Task: estimate the PBE result for AlCo₂La₂As in P4mm ((001) in-plane biaxial strain of +1.5%).
Answer: average DOS within approximately ±0.2 eV of the Fermi level 0.674 states/eV per atom, spin polarization near the Fermi level 7.96 %, largest local spin magnetic moment μ_spin 0.667 μ_B, strain-induced change in total energy 3.238 meV atom⁻¹ and half-trace of the in-plane stress tensor (compression negative) 1.655 GPa

Q: What does SevenNet-0 (machine-learned potential) give for W₂AlCuO₈ in P2?
A: The mean atomic volume is 10.9 A^3/atom.

Task: estimate the PBEsol result for SiTi in I4̄m2 (lattice parameters set to SiGa values).
Answer: average DOS within approximately ±0.2 eV of the Fermi level 0.415 states/eV per atom and Fermi velocity averaged over the Fermi surface 3.856 10⁵ m/s

Task: estimate the EAM (force field) result for Cu₇Ag₂NiPt₂ in Pmmm ((001) in-plane biaxial strain of -2.4%).
Answer: mean atomic volume 12.7 A^3/atom

Q: What does LDA give for Nb₂TaSrO₆ in Amm2?
A: The mean atomic volume is 12.3 A^3/atom.

Task: estimate the GW (G0W0 from PBEsol) result for HfZrO4 in P-4m2 (+1.6% uniaxial strain along [001]).
Answer: theoretical minimum direct band gap 6.084 eV

Task: estimate the PBE result for elpasolite (AlNaK₂F₆).
Answer: mean atomic volume 14.1 A^3/atom
Measurements on it find a volume of 13.36 Å³/atom (diffraction).

Q: What does r²SCAN give for TlTi5S8 in C2/m?
A: The average DOS within approximately ±0.4 eV of the Fermi level is 0.603 states/eV per atom.

Q: What does PBEsol give for Ga₂NSb in P4̄m2?
A: The average DOS within approximately ±0.2 eV of the Fermi level is 0.443 states/eV per atom and the Fermi velocity averaged over the Fermi surface is 6.555 10⁵ m/s.

Q: What does LDA give for MnP-type NiSi in Pnma (ε_biax = +1.6% in the (001) plane, all other strains zero)?
A: The strain-induced change in total energy is 8.532 meV atom⁻¹ and the half-trace of the in-plane stress tensor (compression negative) is 7.121 GPa.

Q: What does PBEsol give for Ga₃YN₄ in Pmmm?
A: The ρ_calc is 6.798 g/cm^3, the mean nearest-neighbor separation is 2.141 Å, the cell length a is 3.095 Å, the b-axis length is 4.549 Å, the lattice parameter c is 6.144 Å and the average Ga-site bond length (6 nearest neighbors) is 2.188 Å.

Task: estimate the PBEsol result for GeZrO4 in Cmmm (+2% uniaxial strain along [010]).
Answer: first-shell Ge bond distance (max.) 1.970 Å and ⟨ε⊥⟩ -0.124 %

Task: estimate the PBE result for Zn₁₇Lu₂ in R3̄m.
Answer: ρ_calc 8.035 g/cm^3, mean nearest-neighbor separation 2.619 Å, cell length a 8.932 Å, lattice parameter c 13.12 Å and average Lu-site bond length (19 nearest neighbors) 3.260 Å
In the lab, it shows a = 8.922, c = 13.102 Å (diffraction).

Q: What does HSE06@PBE give for Y₂CsCAs in P4mm ((001) in-plane biaxial strain of -0.5%)?
A: The theoretical VBM–CBM gap is 1.17 eV.

Q: What does r2SCAN+D3(BJ) give for In2GaSeS3 in P3m1 (+3% uniaxial strain along [11-20])?
A: The mean atomic volume is 24.7 A^3/atom.

Task: estimate the PBEsol result for ZrSi3C2Ge2 in R3m (at 2.5 GPa).
Answer: cell length a 3.048 Å, lattice parameter c 43.44 Å, ρ_calc 4.913 g/cm^3, mean nearest-neighbor separation 2.128 Å, minimum first-shell coordination distance d_min of Ge 2.465 Å and first-shell Ge bond distance (max.) 2.653 Å